DFT results

compound; symmetry; system; functional; remark; result; measured
NiSi (nickel monosilicide); Fm-3m; -; WC; doubtful: it includes the strain energy of another functional's geometry; total energy with respect to the Pnma structure 547.5 meV per atom; -
CaCu4P2; R-3m; lattice parameters set to CaCu4As2 values; DFT-PBEsol; -; lowest Γ-point phonon frequency excluding acoustic modes (imaginary reported as negative) 41.91 cm⁻¹; -
TiZr3SSe7; P3m1; -; HSE06+D3(BJ); -; formation energy from the elements -1.5 eV/atom; -
Ta2SiC; Immm; -; r2SCAN+SOC; -; formation energy from the elements -0.2 eV/atom; -
chalcopyrite cadmium germanium diphosphide; -; -1% uniaxial strain parallel to [001]; optB88-vdW; -; lowest Γ-point phonon frequency excluding acoustic modes (imaginary reported as negative) 59.65 cm⁻¹; -
SnPb2CGe2; I-4m2; -; MACE-MPA-0 (machine-learned potential); without LO-TO splitting; highest optical phonon frequency at Γ 348 cm⁻¹; -
Ir3Rh; Pm-3m; -; DFT (LDA); -; lowest Γ-point phonon frequency excluding acoustic modes (imaginary reported as negative) 143.6 cm⁻¹; -
ordered AlP0.5As0.5; R-3m; (0001)-plane biaxial strain: +0.8%; DFT-PBEsol; without LO-TO splitting; highest optical phonon frequency at Γ 345 cm⁻¹; -
VFe3; Pm-3m; -; DFT (LDA); doubtful; net magnetization 0.9 μB per atom; -
Na2CdSnSeS3; P1; -; DFT-HSE06; doubtful: it includes the strain energy of another functional's geometry; energy relative to the composition-weighted average of Na2CdSnS4 and Na2CdSnSe4 in their I-4 forms 1.450 meV per atom; -
LaPtSn; P-6m2; -; LAK; -; V/N 26 A^3/atom; LaPtSn (Pnma): volume = 23.63 Å³/atom (diffraction)
ordered In0.5Al0.5Sb; P3m1; (0001)-plane biaxial strain: -1.5%; DFT-r2SCAN; -; calculated smallest direct gap 0.853 eV; -
Rb3K3Hg3Te2Se; Imm2; at a pressure of 1 GPa; DFT-r2SCAN; -; "lowest Γ-point phonon frequency excluding acoustic modes (imaginary reported as negative) 15.58 cm⁻¹; ⟨ε∞⟩ 5.860; long-wavelength refractive index n∞ averaged over polarisation directions 2.421"; -
Pt6GaGe; I-42m; -; DFT-HSE06; -; formation energy from the elements -0.5 eV/atom; -
CrSi2 (chromium disilicide); Fddd; -; AM05; -; "Voigt–Reuss–Hill shear modulus 156.9 GPa; E_Hill 380.0 GPa; Hill-averaged Poisson ratio 0.210; polycrystalline longitudinal sound velocity 9.082 km/s; vt (polycrystal) 5.500 km/s; Debye temperature from elastic wave velocities 800.9 K"; CrSi2 (P6222): shear modulus = 153.3 GPa (single crystal), Young's modulus = 347 GPa, Poisson's ratio = 0.16 (single crystal), Debye temperature = 793 K (single crystal, from elastic constants, from the single-crystal elastic constants of Nakamura)
Sc2Rh3In2; R-3m; -; r2SCAN+SOC; -; calculated bandgap 0.0 eV; -